Computed values

formula; symmetry; theory; lattice constant a [Å]; lattice constant c [Å]; experiment
ThSi2-type BaGe₂; #141; BLYP; 4.948; 15.219; a = 4.755, c = 14.731 Å (diffraction)